First-principles data

Crystal, Space group, System, Functional, Remark, Calculated E_gap [eV], measured
distrontium copper trioxide, Immm, -, revTPSS, "doubtful: the cells may be in different spin or electronic states, so their differences needn't come from the stated change", 0.00, "optical gap 1.5 eV (roughly, the absorption edge, at an unstated temperature)"
RbSnTe2S, P-1, -, HSE06, "doubtful: the cells may differ in a second way, such as a distortion that only some of them made, so their differences needn't come from the stated change", 1.75, -
Hf4AlP, I422, "(100) surface, 9.8 Å film", r²SCAN, -, 0.00, -
intermetallic SrPtZn(11-20) surface, P-6m2, thickness t = 6.5 Å, HSE12s+SOC, -, 0.00, -
gadolinium palladium silicide (GdPd2Si), Pnma, -, PBEsol, -, 0.00, -
intermetallic NbW(110) surface, P4/nmm, thickness t = 11.2 Å, LDA, -, 0.00, -
Zn12SiGe5O24, P1, -, HSE06, -, 4.17, -
BaSrSeTe, R3m, "(11-20) surface, 4.6 Å film", WC, -, 2.44, -
CuBO2(110) surface, I-42d, thickness t = 9.1 Å, r²SCAN, -, 1.58, -
CuClI(100) surface, P-1, thickness t = 16.2 Å, HISS, -, 0.00, -
intermetallic BaCa2Sn(001) surface, Cmcm, thickness t = 9.0 Å, r2SCAN+SOC, -, 0.00, -
VMo6, R-3m, "(10-11) surface, 7.5 Å film", HSE06, -, 0.00, -
CaMgGe, P4/nmm, "(100) surface, 13.1 Å film", HSE12s, -, 0.41, -
intermetallic Hf4Rh3Zn(100) surface, I4/mmm, thickness t = 6.9 Å, r2SCAN+SOC, -, 0.00, -
SrSiF, C2/m, -, HSE06, -, 0.89, -
Ba2Pd6SiAs, R-3m, -, HSE06, -, 0.00, -
intermetallic IrCo8(001) surface, I4/mmm, thickness t = 7.0 Å, BEEF-vdW, -, 0.00, -
intermetallic Co4PtNi, P6/mmm, -, HSE12s, -, 0.00, -
calcium rhodium gallium silicide (CaRh2GaSi), P4/nmm, -, HISS, -, 0.00, -
Rh5Zn, P4/mmm, -, HSE06, -, 0.00, -
intermetallic Sc4Au3Sn(10-10) surface, R-3m, thickness t = 4.2 Å, HSE06, -, 0.00, -
intermetallic ZrMo4(100) surface, I4/m, thickness t = 7.2 Å, PBEsol, -, 0.00, -
sodium copper carbide (NaCuC2), P4/mmm, "(110) facet, thickness t = 10.5 Å", r²SCAN, -, 1.40, -
intermetallic TiRh2(100) surface, Pnma, thickness t = 10.5 Å, HSE06, -, 0.00, -